Calculated properties

Compound  Space group  System  Method  Remark  Cell volume per atom [Å³ per atom]  experimental value
TlReS₄  #141  under an applied pressure of 2 GPa  DFT-PBE  -  28.4  -
CuAu-ordered Ga2AsSb  P-4m2  -  DFT-PBE  -  26.9  -
SrFeNO₂  #123  under an applied pressure of 7.5 GPa  DFT-PBEsol  -  10.5  -
orthorhombic perovskite CdTiO₃  #62  -  SevenNet-0 (machine-learned potential)  -  11.4  CdTiO3 (Pna21): volume 11.03 Å³/atom (diffraction)
HfW2MoO8  P2/m  -  AM05  -  11.4  -
Cd₂HgS₂Se  #156  under biaxial strain of -0.8% in the (0001) plane  PBE+D3(BJ)  -  26.5  -
B2 AuCd  -  -  PBE+D3(BJ)  -  18.5  volume 18.30 Å³/atom (diffraction)
Ca2FeTaO6  P4/mmm  -  DFT-PBEsol  -  11.7  -
1T-LiTiSe₂  -  -  DFT (LDA)  -  17.1  -
Sr₂GaBiO₆  #225  -  LAK  -  13.4  -
PaOBr3  C2/m  -  r2SCAN+D3(BJ)  -  29.1  volume 27.98 Å³/atom (diffraction)
CuCoOS  #8  -  DFT-PBEsol  -  13.3  -
fluorite CaF₂  -  -  DFT-r2SCAN  -  13.4  volume 13.59 Å³/atom (diffraction)
alpha-cristobalite SiO₂  #92  -  revPBE+D3  -  12.6  volume 14.27 Å³/atom (296 K, diffraction)
CdZn₂HgSe₂Te₂  #35  -  MACE-MPA-0 (machine-learned potential)  -  30.0  -
Pb₃Zr₂Se₇  #139  -  DFT-PBE  -  29.1  -
ordered AlP₀.₂₅As₀.₇₅  #25  under biaxial strain of -1.6% in the (001) plane  DFT-PBEsol  -  22.0  -
Ag2LiScI6  Fm-3m  at 6 GPa  DFT-PBE  -  30.4  -
MgZn₂O₃  #44  -  rigid-ion Morse (force field)  -  11.8  -
W₃Ge₂Si₄  #8  under an applied pressure of 4 GPa  DFT (LDA)  -  13.4  -
Sr₂AlBiO₆  #225  under an applied pressure of 6 GPa  DFT-PBEsol  -  12.1  -
GdGaAl₂O₆  #8  -  DFT-PBEsol  -  11.3  -
AgMnO2  Cmcm  -  DFT-PBEsol  -  12.2  -
WGeSi  I4mm  -  PET-OMat-S (machine-learned potential)  -  14.5  -
ordered Mg₀.₂Zn₀.₈O  #166  under biaxial strain of -1% in the (0001) plane  DFT-PBEsol  -  9.6  -
ordered Sc₀.₆Al₀.₄N  #166  uniaxial strain ε = -0.5% along [0001]  DFT-PBEsol  -  10.0  -
VW  #141  -  DFT-PBEsol  -  14.4  -
PbTaTe₃  #194  under an applied pressure of 3 GPa  SevenNet-0 (machine-learned potential)  doubtful: it relaxed to a cell whose proportions differ from the given one's by over 8%  28.6  -
HfZrO4  P-4m2  -  DFT-PBE  -  11.4  -
zeta′-Au₅Sn  -  -  DFT (LDA)  -  17.4  volume 17.88 Å³/atom (diffraction)
Ru4RhCoAl6  P4mm  -  DFT-PBEsol  -  12.9  -
AlSb  #216  -  DFT-PBEsol  -  29.2  volume 28.86 Å³/atom (diffraction)